Calculated properties

With vdW-DF, we obtain for the (110) surface of CoNiB (Fmmm, #69) (7.1 Å thick film) a calculated band gap of 0.0 eV.
Experimentally, Sc2Si2O7 (C2/m) has a volume of 11.47 Å³/atom (diffraction). With DFT (PBE), we obtain for thortveitite-type Sc2Si2O7 a volume of 12 Å³ per atom.
Calculations on a two-dimensional crystal of BiBr3 (P-31m, #162) (number of layers: 1) with PBE+D3 yield an electron affinity of 4.3 eV.
With PBE+D3(BJ), we obtain for a two-dimensional crystal of InGa5Te6 (Cm, #8) (number of layers: 2) a calculated smallest direct gap of 1.234 eV.
Calculations on the (0001) surface of trigonal Te (P3121, #152) (6.0 Å thick film) with CHGNet 0.3.0+D3(BJ) (machine-learned potential) yield a surface energy of 0.4 J/m².
Calculations on the (10-10) surface of Al2Cu (P-3m1, #164) (7.4 Å thick film) with PET-OMat-S (machine-learned potential) yield a surface energy of 1.0 J/m².
Calculations on Zr6C2PN (R3, #146) with rSCAN yield a density of states within about 0.4 eV of the Fermi level of 0.588 states/eV per atom.
Calculations on Zn2SnSiN4 (Pc, #7) with DFT (PBEsol) yield an energy of formation of -0.5 eV per atom.
With DFT (PBEsol), we obtain for the (010) surface of TiPtSi2 (P21/m, #11) (7.4 Å thick film) a density of states within about 0.2 eV of the Fermi level of 0.794 states/eV per atom.
With PET-OMat-S (machine-learned potential), we obtain for Mn5Pt3Ni4 (Pm, #6) (remark: not the ground state) a volume of 13 Å³ per atom.
With DFT (PBEsol), we obtain for ordered Hf0.2Zr0.8Se2 (R-3m, #166) (remark: doubtful) a density of states within about 0.4 eV of the Fermi level of 0.341 states/eV per atom.
Calculations on NiAl5 (P2/m, #10) with r²SCAN+rVV10 yield a density of states within about 0.2 eV of the Fermi level of 0.354 states/eV per atom.